Simulation summary

DFT (LDA) predicts that cesium zinc trifluoride (CsZnF3) (Pm-3m) (remark: without LO-TO splitting) has an ω_max(Γ) of 333 1/cm.

DFT (r2SCAN) predicts that ThOs2Si2 (I4/mmm) (+1.5% uniaxial strain along [001]) (remark: without LO-TO splitting) has an ω_max(Γ) of 394 1/cm.

MEAM (force field) gives Mn2Fe3Co7 (Fmmm) (remark: without LO-TO splitting) an ω_max(Γ) of 294 1/cm.

As measured, ZnO (P63mc) has a highest zone-centre phonon of 551.7 cm⁻¹ (single crystal, 10 K, inelastic neutron scattering). PBEsol+U gives wurtzite ZnO (P63mc) (remark: without LO-TO splitting) an ω_max(Γ) of 546 1/cm.

PET-OMat-S (machine-learned potential) gives CaRh2 (Fd-3m) (remark: without LO-TO splitting) an ω_max(Γ) of 249 1/cm.

SevenNet-l3i5+D3(BJ) (machine-learned potential) predicts that CuSbF2Br2 (Pmn21) (remark: without LO-TO splitting) has an ω_max(Γ) of 435 1/cm.

As measured, HgSe (F-43m) at ambient pressure has a highest zone-centre phonon of 133 cm⁻¹ (90 K, Raman scattering). PET-MAD-S 1.6 (machine-learned potential) gives zinc blende mercury selenide (under 2 GPa) (remark: without LO-TO splitting) an ω_max(Γ) of 124 1/cm.

In the lab, BaSnO3 (Pm-3m) shows a highest zone-centre phonon of 723 cm⁻¹ (cubic perovskite, single crystal, LO3 mode, flux-grown, far-IR spectroscopy). DFT-PBE predicts that cubic barium stannate (Pm-3m) (remark: without LO-TO splitting) has an ω_max(Γ) of 564 1/cm.

MACE-MPA-0 (machine-learned potential) gives ordered Sn0.1Si0.4Ge0.5 (R3m) (remark: without LO-TO splitting) an ω_max(Γ) of 396 1/cm.

PET-OMat-S (machine-learned potential) predicts that Mo4AlSe8 (R3m) (remark: doubtful; without LO-TO splitting) has an ω_max(Γ) of 348 1/cm.

PET-MAD-S 1.6 (machine-learned potential) gives Al4SbAs3 (P-43m) (remark: without LO-TO splitting) an ω_max(Γ) of 379 1/cm.

PET-OMAD-S (machine-learned potential) predicts that Ag5AuSn2 (Pmm2) (remark: without LO-TO splitting) has an ω_max(Γ) of 154 1/cm.

DFT (r2SCAN) predicts that InGaAsSb (P3m1) (remark: without LO-TO splitting) has an ω_max(Γ) of 239 1/cm.

DFT-PBEsol gives Li2NbAsO6 (R3) (remark: without LO-TO splitting) an ω_max(Γ) of 740 1/cm.

rVV10 gives ordered ZrSe0.25Te1.75 (P3m1) (remark: without LO-TO splitting) an ω_max(Γ) of 214 1/cm.

DFT-PBEsol gives ThSbTe (P4/nmm) (remark: without LO-TO splitting) an ω_max(Γ) of 155 1/cm.

PET-OMAD-S (machine-learned potential) gives In10GaGe (C2) (remark: without LO-TO splitting) an ω_max(Γ) of 127 1/cm.

DFT-PBE gives RbCdF3 (Pm-3m) (on the lattice of CsCdF3) (remark: without LO-TO splitting) an ω_max(Γ) of 345 1/cm.

PET-OMat-S (machine-learned potential) predicts that InGaAlSb3 (P3m1) (remark: without LO-TO splitting) has an ω_max(Γ) of 303 1/cm.

DFT-PBEsol gives RbKS3 (Cmc21) (-1.5% [001] uniaxial strain) (remark: without LO-TO splitting) an ω_max(Γ) of 455 1/cm.

rigid-ion Morse (force field) predicts that Cu2ZnSnO4 (P-3m1) (remark: without LO-TO splitting) has an ω_max(Γ) of 1012 1/cm.

Experiment gives unstrained TiO2 (anatase, I41/amd) a highest zone-centre phonon of 639 cm⁻¹ (powder, Raman). revPBE predicts that anatase (titanium dioxide) (-2% [001] uniaxial strain) (remark: without LO-TO splitting) has an ω_max(Γ) of 588 1/cm.

PET-OMat-S (machine-learned potential) predicts that CsKBr2 (P-3m1) (+1.5% biaxial strain in the (0001) plane, other dimensions held) (remark: without LO-TO splitting) has an ω_max(Γ) of 111 1/cm.

DFT (r2SCAN) gives AlB2-type HfB2 (P6/mmm) (+3% uniaxial strain along [0001], other dimensions held) (remark: without LO-TO splitting) an ω_max(Γ) of 817 1/cm.

DFT (LDA) predicts that CoNiAl2 (P4/mmm) (remark: without LO-TO splitting) has an ω_max(Γ) of 397 1/cm.

MACE-MPA-0 (machine-learned potential) gives SnZn5S3Se3 (P3m1) (remark: without LO-TO splitting) an ω_max(Γ) of 322 1/cm.

DFT-PBEsol predicts that PbGeC2 (P3m1) (remark: without LO-TO splitting) has an ω_max(Γ) of 727 1/cm.

SevenNet-0+D3(BJ) (machine-learned potential) gives SiCO4 (P63mc) (remark: without LO-TO splitting) an ω_max(Γ) of 1312 1/cm.

MACE-MPA-0 (machine-learned potential) gives RuNbO4 (I-4m2) (remark: without LO-TO splitting) an ω_max(Γ) of 485 1/cm.

PET-OMat-S (machine-learned potential) predicts that Cs2PbMgBr6 (P4/mmm) (remark: without LO-TO splitting) has an ω_max(Γ) of 272 1/cm.

Experimentally, unstrained MoS2 (P63/mmc) has a highest zone-centre phonon of 470 cm⁻¹ (300 K, infrared reflectivity). DFT (LDA) predicts that 3R-MoS2 (R3m) (+2.25% shear strain between [0001] and [11-20]) (remark: without LO-TO splitting) has an ω_max(Γ) of 470 1/cm.

PBE+D3(BJ) gives Hg2AsBr (R3m) (remark: without LO-TO splitting) an ω_max(Γ) of 186 1/cm.